{"formula": "TlSe-type InTe2Tl(101) surface", "case": "d_slab = 10.9 Å", "xc": "HSE06@PBE", "computed energy gap [eV]": 1.36, "expt.": "bulk InTe2Tl (I4/mcm): band gap 0.86 eV (indirect)"}
{"formula": "CdO", "sg": "F-43m, no. 216", "xc": "hybrid DFT (HSE06)", "computed energy gap [eV]": 1.00, "expt.": "CdO (Fm-3m): band gap 0.8 eV"}
{"formula": "As2Ga2InSb(11-20) surface", "sg": "P3m1, no. 156", "case": "d_slab = 8.5 Å", "xc": "HSE06+D3(BJ)", "remark": "doubtful: the k-points may have missed a band edge, or a crossing of bands", "computed energy gap [eV]": 1.55}
{"formula": "CuI", "sg": "P3m1", "case": "sheet, 1 layer", "xc": "hybrid DFT (HSE06)", "computed energy gap [eV]": 3.37, "expt.": "bulk CuI (F-43m): band gap 2.94 eV (300 K, direct)"}
{"formula": "anatase O2Ti", "xc": "HSEsol", "computed energy gap [eV]": 3.51, "expt.": "band gap 3.23 eV (anatase)"}
{"formula": "GeMgN2(11-20) surface", "sg": "P3m1, no. 156", "case": "d_slab = 4.9 Å", "xc": "HSE06@PBE", "computed energy gap [eV]": 1.85, "expt.": "GeMgN2 (Pna21): band gap 4.28 eV (film, optical transmittance)"}
{"formula": "C2PdRb2", "sg": "P-3m1, no. 164", "xc": "DFT (LDA)", "computed energy gap [eV]": 1.48, "expt.": "optical gap 2.77 eV (at the absorption edge's inflection point, at an unstated temperature, by diffuse reflectance, on a powder)"}
{"formula": "O3SnZn", "sg": "C2/m, no. 12", "xc": "HSE06@PBE", "computed energy gap [eV]": 2.33, "expt.": "O3SnZn (phase not stated): band gap 3.5 eV (1e+20 carriers per cm³)"}
{"formula": "BiSb(11-20) surface", "sg": "R3m, no. 160", "case": "d_slab = 4.4 Å", "xc": "DFT-PBE", "computed energy gap [eV]": 0.00}
{"formula": "ClO3Rb", "sg": "R3m, no. 160", "xc": "DFT-PBE", "computed energy gap [eV]": 5.26}
{"formula": "AuRbS", "sg": "Cmcm, no. 63", "xc": "hybrid DFT (HSE06)", "computed energy gap [eV]": 2.89}
{"formula": "As3Ga2In3Sb2(11-20) surface", "sg": "R3m, no. 160", "case": "d_slab = 6.6 Å", "xc": "DFT-PBE", "computed energy gap [eV]": 0.42}
{"formula": "AlO3Sc", "sg": "R3c, no. 161", "xc": "DFT-PBE", "computed energy gap [eV]": 4.75}
{"formula": "GaAlGeO5", "sg": "Pc", "xc": "DFT-PBE", "computed energy gap [eV]": 2.89}
{"formula": "TlI", "sg": "Cmcm", "case": "sheet, 2 layers", "xc": "HSE06@PBE", "computed energy gap [eV]": 2.90, "expt.": "bulk TlI (Cmcm): band gap 2.8 eV"}
{"formula": "AlInO6Sc2", "sg": "R3, no. 146", "xc": "GW (G0W0@PBE)", "computed energy gap [eV]": 5.45}
{"formula": "AlAs2In4Sb3(11-20) surface", "sg": "R3m, no. 160", "case": "d_slab = 9.0 Å", "xc": "HSEsol", "computed energy gap [eV]": 1.26}
{"formula": "AsIn5P2Sb2(11-20) surface", "sg": "R3m, no. 160", "case": "d_slab = 6.5 Å", "xc": "HSEsol", "computed energy gap [eV]": 0.92}
{"formula": "zinc-blende AlP(110) surface", "sg": "F-43m, no. 216", "case": "d_slab = 5.8 Å", "xc": "PBE+D3", "computed energy gap [eV]": 0.43, "expt.": "bulk AlP (cubic, F-43m): band gap 2.42 eV"}
{"formula": "In3Y", "case": "(111) slab, around 11 angstroms thick, outermost indium swapped out for lead", "xc": "HSEsol", "computed energy gap [eV]": 0.00}
{"formula": "wurtzite ZnO", "sg": "P63mc", "xc": "LDA+U", "computed energy gap [eV]": 1.36, "expt.": "band gap 3.2 eV (wurtzite)"}
{"formula": "CrMoO6", "sg": "P21/m, no. 11", "xc": "DFT-PBE", "computed energy gap [eV]": 1.29}
{"formula": "ZnCdTe2", "sg": "P-4m2", "xc": "HSE06@PBE", "computed energy gap [eV]": 1.85}
{"formula": "AsB6N5", "sg": "P31m, no. 157", "xc": "DFT-PBEsol", "computed energy gap [eV]": 3.45}